GGA-PBE predicts that AlGaF6 (space group R-3) (+2.25% biaxial strain in the (0001) plane) (remark: without LO-TO splitting) has an ω_max(Γ) of 656 cm^-1. r²SCAN predicts that 4H-Ge (+2% (0001) biaxial strain) (remark: without LO-TO splitting) has an ω_max(Γ) of 285 cm^-1. As measured, unstrained Ge (diamond cubic, Fd-3m) has a highest zone-centre phonon of 300.5 cm⁻¹ (300 K, micro-Raman spectroscopy). PET-OMat-S (machine-learned potential) predicts that LaTeCl (space group P4/nmm) (under uniaxial strain of -3.6% in the [110] direction, other dimensions fixed) (remark: without LO-TO splitting) has an ω_max(Γ) of 261 cm^-1. rev-vdW-DF2 gives PbGeBr6 (space group P312) (remark: without LO-TO splitting) an ω_max(Γ) of 205 cm^-1. LDA gives TiSi (space group Cmmm) (+1.12% [010]/[001] shear strain) (remark: without LO-TO splitting) an ω_max(Γ) of 371 cm^-1. GGA-PBE gives AuCu3-type Bi3La (remark: without LO-TO splitting) an ω_max(Γ) of 93 cm^-1. r²SCAN gives C40 CrSi2 (pressure: 1.5 GPa) (remark: without LO-TO splitting) an ω_max(Γ) of 496 cm^-1. When CrSi2 (P6422) at ambient pressure is measured, the highest zone-centre phonon is 456 cm⁻¹ (single crystal, 295 K, circularly polarised Raman). GGA-PBEsol predicts that ordered MgTe0.5Se0.5 (space group P-6m2) (remark: without LO-TO splitting) has an ω_max(Γ) of 338 cm^-1. SevenNet-0 (machine-learned potential) gives W2SnCdO8 (space group P2) (remark: without LO-TO splitting) an ω_max(Γ) of 807 cm^-1. GGA-PBE predicts that ordered Zn0.25Cd0.75Te (space group P-43m) (remark: without LO-TO splitting) has an ω_max(Γ) of 142 cm^-1. RPBE gives WRu (space group P4/mmm) (remark: without LO-TO splitting) an ω_max(Γ) of 204 cm^-1. PET-MAD-S 1.6 (machine-learned potential) gives RuWTi2O8 (space group Cm) (remark: without LO-TO splitting) an ω_max(Γ) of 854 cm^-1. SevenNet-l3i5 (machine-learned potential) gives fluorite-type NiSi2 (remark: without LO-TO splitting) an ω_max(Γ) of 274 cm^-1. r²SCAN gives AgO (space group P42/mmc) (-0.75% (001) biaxial strain) (remark: without LO-TO splitting) an ω_max(Γ) of 472 cm^-1. PET-OMAD-S+D3(BJ) (machine-learned potential) gives BiSbSe2Te (space group R3m) (+2.4% (0001) biaxial strain) (remark: without LO-TO splitting) an ω_max(Γ) of 175 cm^-1. In experiments on unstrained BiSbSe2Te (R3m), the highest zone-centre phonon is 186.6 cm⁻¹ (5 K, polarised Raman scattering). GGA-PBE predicts that ordered Hf0.25Zr0.5Ti0.25O2 (space group Cmmm) (-1% (001) biaxial strain) (remark: without LO-TO splitting) has an ω_max(Γ) of 782 cm^-1. MACE-MPA-0 (machine-learned potential) gives HfMg4SiO8 (space group F-43m) (remark: without LO-TO splitting) an ω_max(Γ) of 786 cm^-1. revPBE predicts that hexagonal BiK3 (space group P63/mmc) (remark: without LO-TO splitting) has an ω_max(Γ) of 125 cm^-1. r²SCAN predicts that Ruddlesden-Popper ZrSr2O4 (space group I4/mmm) (remark: without LO-TO splitting) has an ω_max(Γ) of 597 cm^-1. GGA-PBE predicts that NiCuAl2 (space group P4/mmm) (+1% biaxial strain in the (001) plane) (remark: without LO-TO splitting) has an ω_max(Γ) of 350 cm^-1. PET-OMat-S (machine-learned potential) predicts that Al4PN2Sb (space group Pmm2) (remark: without LO-TO splitting) has an ω_max(Γ) of 570 cm^-1. PET-MAD-S 1.6 (machine-learned potential) predicts that ZrPbO3 (space group P4mm) (remark: without LO-TO splitting) has an ω_max(Γ) of 554 cm^-1. GGA-PBEsol predicts that SnGe (space group C2/m) (remark: without LO-TO splitting) has an ω_max(Γ) of 165 cm^-1. PET-OMAD-S (machine-learned potential) predicts that LaNaO2 (space group R-3m) (on the lattice of LaCuO2) (remark: without LO-TO splitting) has an ω_max(Γ) of 672 cm^-1. GGA-PBEsol predicts that TaMg2Sb3O12 (space group Cmm2) (remark: without LO-TO splitting) has an ω_max(Γ) of 831 cm^-1. MACE-MPA-0 (machine-learned potential) predicts that HgZn5Te6 (space group P3m1) (remark: without LO-TO splitting) has an ω_max(Γ) of 179 cm^-1. GFN1-xTB (tight binding) predicts that WMoSe4 (space group P-6m2) (+0.75% biaxial strain in the (0001) plane) (remark: without LO-TO splitting) has an ω_max(Γ) of 302 cm^-1. GGA-PBEsol gives SnZrBa2O6 (space group P4/mmm) (remark: without LO-TO splitting) an ω_max(Γ) of 751 cm^-1. GGA-PBE predicts that Ga2NP (space group P-4m2) (-3.6% uniaxial strain along [100], other dimensions held) (remark: without LO-TO splitting) has an ω_max(Γ) of 504 cm^-1. PET-MAD-S 1.6 (machine-learned potential) predicts that wurtzite InP (pressure: 1.5 GPa) (remark: without LO-TO splitting) has an ω_max(Γ) of 332 cm^-1. As measured, InP (F-43m) has a highest zone-centre phonon of 304 cm⁻¹ (at room temperature, by Raman scattering, on a single crystal). SevenNet-l3i5+D3(BJ) (machine-learned potential) gives H4CaMgO4 (space group C2/m) (remark: without LO-TO splitting) an ω_max(Γ) of 3749 cm^-1. GGA-PBE predicts that Al3LuO6 (space group R3) (remark: without LO-TO splitting) has an ω_max(Γ) of 709 cm^-1.